Simulation summary

| compound | space group | system | method | remark | computed E_gap [eV] | measured |
|---|---|---|---|---|---|---|
| orthorhombic Ba2Mg2SeS3 | Pmm2 | - | HSE06 | - | 3.05 | - |
| monoclinic lead tetrachloride | C2/c | at 4.5 GPa | DD-r2SCANH | - | 3.20 | - |
| hexagonal Ti4AlC2S | P-6m2 | - | HSE06 | - | 0.00 | - |
| rhombohedral La-Mg-Ga compound La4Mg3Ga | R-3m | at 3 GPa | HSE06 | - | 0.00 | - |
| ZrFeRhGa | F-43m | at 6 GPa | PBEsol | - | 0.00 | - |
| TiNbIn2 | P4/mmm | - | HSE06 | - | 0.00 | - |
| ε-indium monoselenide | - | -3% uniaxial strain along [0001], other dimensions held | HSE06+D3 | - | 1.03 | unstrained InSe (P-6m2): band gap 1.31 eV (4 K, near-band-edge photoluminescence peak) |
| tetragonal In2GaAlS4 (indium gallium aluminum sulfide) | I-4 | - | HSE06 | - | 2.25 | - |
| rhombohedral InGa5AlP7 (indium gallium aluminum phosphide) | R3m | - | MS-B86bl | - | 1.56 | - |
| rhombohedral In5NP2As2 | R3m | at 2 GPa | HSEsol | - | 0.00 | - |
| Cu6InSn | P-6m2 | on the lattice of Ni6InSn | HSE06 | - | 0.00 | - |
| triclinic LiF2 (lithium fluoride) | P-1 | - | HSEsol | - | 4.38 | - |
| α-cadmium diphosphide | - | -1.5% uniaxial strain along [010], other dimensions held | GW (G₀W₀@PBE) | - | 1.99 | unstrained CdP2 (phase not stated): band gap 2.02 eV |
| tetragonal Ta-W compound Ta5W3 | P4/mmm | - | HSE06 | - | 0.00 | - |
| Mg2CdZnO4 | Cm | - | HSE06 | - | 2.97 | - |
| tetragonal CdIn2SiAs4 | I-42m | - | HISS+SOC | - | 1.28 | - |
| orthorhombic MgB2C2 | Pnnm | - | DSH | - | 2.38 | - |
| CoMn8 | I4/mmm | on the lattice of CoNi8 | HISS | - | 0.00 | - |
| Au2InPdSb2 | R3m | - | HSE06 | - | 0.00 | - |
| rhombohedral Ba2LaRuO6 (barium lanthanum ruthenium oxide) | R-3 | +2% uniaxial strain along [11-20] | optB88-vdW | not the ground state | 0.15 | - |
| tetragonal V-Au compound VAu | P4/nmm | - | LDA | - | 0.00 | - |
| Ag8Ga | I4/mmm | - | HSE06 | - | 0.00 | - |
| trigonal MgHg2ZnTe4 (magnesium mercury zinc telluride) | P3m1 | +3.38% shear strain between [11-20] and [0001] | GW (G₀W₀@r2SCAN) | - | 0.84 | - |
| rhombohedral Hg3ZnS3Te | R3m | - | HSE06 | - | 0.69 | - |